When Ba3ZrTi2O9 (space group Pmm2) (+2% uniaxial strain along [001], other dimensions held) is calculated with HSE06 hybrid DFT, the calculated minimum direct band gap is 4.121 eV.
We ran HSE06@PBE on Cd3ZnS2Se2 (space group Pm) and found that its calculated minimum direct band gap is 1.791 eV.
We ran HSE06 hybrid DFT on TlScS2 (space group P63/mmc) and found that its calculated minimum direct band gap is 2.558 eV.
When a nanosheet of Sn2SSe (+0.8% uniaxial strain in its plane, at right angles to a shortest lattice vector) is calculated with HSE06@PBE, the calculated minimum direct band gap is 1.589 eV.
When Li2BiNbO6 (space group R-3) is calculated with HSE06@PBE, the calculated minimum direct band gap is 3.477 eV.
We ran DFT (PBE) on Mg2ZnO3 (space group Immm) (-2% biaxial strain in the (010) plane) and found that its calculated minimum direct band gap is 3.453 eV.
We ran r²SCAN+D3(BJ) on In2SeS (space group R3m) (+2.25% biaxial strain in the (0001) plane) and found that its calculated minimum direct band gap is 0.442 eV.
When SnSi3Ge4 (space group Amm2) (+2.4% biaxial strain in the (001) plane, other dimensions held) is calculated with r2SCAN meta-GGA, the calculated minimum direct band gap is 0.237 eV.
When Li2TaNbO6 (space group P4/mmm) is calculated with HSE06 hybrid DFT, the calculated minimum direct band gap is 3.468 eV.
We ran DFT-LDA on InAlN2 (space group P3m1) (+2% biaxial strain in the (10-10) plane, other dimensions held) and found that its calculated minimum direct band gap is 0.916 eV. Experimentally, Al0.5In0.5N (alloy, wurtzite, P63mc) has an optical gap of 2.56 eV (film, sputtered on sapphire, degenerate n-type 10^20-10^21 cm-3, Burstein-Moss shifted).
When CdZnSn2O6 (space group R3) is calculated with DFT (PBE), the calculated minimum direct band gap is 1.218 eV.
When a sheet of Pb3GeSe4 is calculated with HSE06@PBE, the calculated minimum direct band gap is 1.474 eV.
When InScZnO4 (space group R3m) (on the lattice of InGaZnO4) is calculated with DFT-LDA, the calculated minimum direct band gap is 2.180 eV.
When HgSe (mercury(II) selenide) (space group P3221) is calculated with PBE0, the calculated minimum direct band gap is 2.640 eV. In experiments on HgSe (F-43m), the band gap is 0.0 eV (zero-gap material).
We ran GW (G₀W₀@PBE) on r-boron nitride and found that its calculated minimum direct band gap is 6.397 eV. Measurements on BN (hexagonal (h-BN), P63/mmc) find a smallest direct gap of 6.45 eV (film, doped, 300 K, photocurrent excitation spectroscopy).
We ran PBE0 on WMoS4 (space group P-6m2) and found that its calculated minimum direct band gap is 2.672 eV. Measurements on Mo0.5W0.5S2 (alloy, P63/mmc) find a smallest direct gap of 1.86 eV (300 K, A exciton transition energy, exciton binding not added).
When Na2PtH6 (space group Fm-3m) is calculated with GW (G₀W₀@PBE), the calculated minimum direct band gap is 6.545 eV.
When alpha-aluminum orthoarsenate is calculated with HSE03, the calculated minimum direct band gap is 5.486 eV.
When alpha-molybdenum(IV) telluride is calculated with DFT-LDA, the calculated minimum direct band gap is 1.107 eV. Experiment gives it a smallest direct gap of 1.06 eV (spectroscopic ellipsometry).
We ran PBE+D3(BJ) on Bi2Te2S (space group R3m) and found that its calculated minimum direct band gap is 0.602 eV. Measurements on Bi2Te2S (R-3m) find a band gap of 0.22 eV (polycrystal, from the Seebeck coefficient against temperature).
We ran rVV10 on WMo3O12 (space group Pm) (+1.2% biaxial strain in the (001) plane) and found that its calculated minimum direct band gap is 2.478 eV.
We ran revPBE+D3(BJ) on CdZnGa4O8 (space group F-43m) (+3% uniaxial strain along [001], other dimensions held) and found that its calculated minimum direct band gap is 2.002 eV.
When γ-phosphorus(V) nitride (at 4 GPa) is calculated with HSE06@PBE, the calculated minimum direct band gap is 4.703 eV.
When In2GaAlAs4 (space group Fmm2) is calculated with GLLB-SC, the calculated minimum direct band gap is 0.632 eV.